Calculated properties

Within hybrid DFT (HSE06), Ti3NbMn4 (space group Pmmm) is found to have a near-Fermi-level density of states (DOS, window half-width ≈ 0.4 eV) of 0.837 states/eV per atom. Within DFT-LDA, a neutral Al monovacancy (site 3 of 3) in Ba2GaAl4Si3 (space group P-4m2, No. 115) (supercell size: 40 atoms) is found to have a near-Fermi-level density of states (DOS, window half-width ≈ 0.4 eV) of 0.312 states/eV per atom. Within hybrid DFT (HSE06), Fe4Pt4Pd2MnNi5 (space group P2/m, No. 10) is found to have a near-Fermi-level density of states (DOS, window half-width ≈ 0.4 eV) of 0.203 states/eV per atom, a spin polarization ratio near the Fermi energy of -16.16 % and a largest on-site spin moment of 4.180 μB. A neutral C monovacancy in V2W3CN4 (space group P3m1, No. 156) (supercell size: 40 atoms) was studied in hybrid DFT (HSE06) (remark: doubtful: the average over energy may be far from the value at the Fermi level itself, and can even change the other way), where its near-Fermi-level density of states (DOS, window half-width ≈ 0.4 eV) equals 0.364 states/eV per atom. MnRu4Ge3 (space group I4/mmm, No. 139) was studied in DFT (PBEsol), where its near-Fermi-level density of states (DOS, window half-width ≈ 0.4 eV) equals 0.468 states/eV per atom and its largest on-site spin moment equals 3.049 μB. Within optB88-vdW, Pd substituting for Ir (next to 1 Fe and 7 Ga) in FeIr6Ga5 (space group C2/m) (1 in 12) is found to have a near-Fermi-level density of states (DOS, window half-width ≈ 0.4 eV) of 0.493 states/eV per atom, a spin polarization ratio near the Fermi energy of -33.77 %, a cell spin magnetic moment of 7.744 μB and a largest on-site spin moment of 3.125 μB. Within v2-sregTM, pyrite-type RuO2 is found to have a near-Fermi-level density of states (DOS, window half-width ≈ 0.4 eV) of 0.527 states/eV per atom. Within HISS, ZrCo2Zn (space group P4/mmm, No. 123) is found to have a near-Fermi-level density of states (DOS, window half-width ≈ 0.4 eV) of 0.201 states/eV per atom. Within optPBE-vdW, La2Ru2CGe2 (space group C2/m, No. 12) is found to have a near-Fermi-level density of states (DOS, window half-width ≈ 0.4 eV) of 0.530 states/eV per atom. Y2Au3Ge (space group Pmm2, No. 25) was studied in vdW-DF2, where its near-Fermi-level density of states (DOS, window half-width ≈ 0.4 eV) equals 0.491 states/eV per atom. Within hybrid DFT (HSE06), Hf2ZrTiN4 (space group P4/mmm) is found to have a near-Fermi-level density of states (DOS, window half-width ≈ 0.4 eV) of 0.310 states/eV per atom. Within r2SCAN+D3(BJ), P substituting for S (site 1 of 8) in TaW2MoS8 (space group Cm) (1 in 32) is found to have a near-Fermi-level density of states (DOS, window half-width ≈ 0.4 eV) of 0.303 states/eV per atom. Within DFT-LDA, Mg2Ag3In (space group Cmmm, No. 65) is found to have a near-Fermi-level density of states (DOS, window half-width ≈ 0.4 eV) of 0.229 states/eV per atom. Within BLYP, Ti3TaRu4 (space group P4/mmm, No. 123) is found to have a near-Fermi-level density of states (DOS, window half-width ≈ 0.4 eV) of 0.717 states/eV per atom. Within DFT (PBEsol), neutral B on the Fe site (3-fold site) in Fe12B5Si (space group Immm, No. 71) (supercell size: 36 atoms) (remark: doubtful: the run may have ended in a false, metastable or unconverged electronic or spin state) is found to have a near-Fermi-level density of states (DOS, window half-width ≈ 0.4 eV) of 1.027 states/eV per atom, a spin polarization ratio near the Fermi energy of -3.55 %, a cell spin magnetic moment of 8.379 μB and a largest on-site spin moment of 1.258 μB. YFe6Ga6 (space group Immm, No. 71) was studied in SOGGA, where its near-Fermi-level density of states (DOS, window half-width ≈ 0.4 eV) equals 0.582 states/eV per atom, its spin polarization ratio near the Fermi energy equals -26.94 % and its largest on-site spin moment equals 1.885 μB. Measurements on YFe6Ga6 (alloy, I4/mmm) find an ordered moment of 1.68 μB (for Fe, 15 K, neutron powder diffraction). Pt2CoNi3Cu2Ru8 (space group I4mm) was studied in DFT (PBEsol), where its near-Fermi-level density of states (DOS, window half-width ≈ 0.4 eV) equals 1.290 states/eV per atom, its spin polarization ratio near the Fermi energy equals -5.40 %, its largest on-site spin moment equals 1.184 μB and its ΔH_mix relative to PtNi2CuRu4 (P4mm) and PtCo2CuRu4 (P4mm) equals 3.956 meV per atom. A neutral Ti monovacancy (8-fold site) in Ti2Ge (space group P4/nmm, No. 129) (supercell size: 24 atoms) was studied in DFT (PBEsol), where its near-Fermi-level density of states (DOS, window half-width ≈ 0.4 eV) equals 0.921 states/eV per atom. Within hybrid DFT (HSE06), a neutral Pt monovacancy in Co2Pt3Ni (space group P-3, No. 147) (supercell size: 36 atoms) (remark: doubtful: the cells may be in different spin or electronic states, so their differences needn't come from the stated change) is found to have a near-Fermi-level density of states (DOS, window half-width ≈ 0.4 eV) of 0.281 states/eV per atom, a spin polarization ratio near the Fermi energy of -0.01 %, a cell spin magnetic moment of 38.48 μB and a largest on-site spin moment of 2.434 μB. Neutral interstitial Si in LaV2Si2C (space group P4/mmm, No. 123) (supercell size: 24 atoms) was studied in MS1, where its near-Fermi-level density of states (DOS, window half-width ≈ 0.4 eV) equals 0.547 states/eV per atom. A substitutional In impurity at the Sc site (8-fold site) in Sc5Ge3 (space group P63/mcm, No. 193) (1 of 20 replaced) was studied in DFT (PBEsol), where its near-Fermi-level density of states (DOS, window half-width ≈ 0.4 eV) equals 0.659 states/eV per atom. Within vdW-DF2, a substitutional S impurity at the N site in Ti3InN (space group Cmmm, No. 65) (1 of 6 replaced) is found to have a near-Fermi-level density of states (DOS, window half-width ≈ 0.4 eV) of 0.747 states/eV per atom. Hf substituting for Nb in Nb3In (space group Pm-3n) (1 in 24) was studied in DFT (PBEsol), where its near-Fermi-level density of states (DOS, window half-width ≈ 0.4 eV) equals 1.253 states/eV per atom. A substitutional Pt impurity at the Ni site in BaIrNiSi2 (space group I-4m2, No. 119) (1 of 5 replaced) was studied in DFT (PBEsol), where its near-Fermi-level density of states (DOS, window half-width ≈ 0.4 eV) equals 0.558 states/eV per atom.